Calculated properties

According to rev-vdW-DF2, CO2 (space group P4_2/mnm) (at 1 GPa) (remark: without LO-TO splitting) has a highest phonon wavenumber at q = 0 (without LO–TO splitting) of 2333 cm⁻¹. In the lab, CO2 (alpha-CO2 (cubic), Pa-3) shows a highest zone-centre phonon of 2344 cm⁻¹ (film, 65 K, infrared transmission spectroscopy).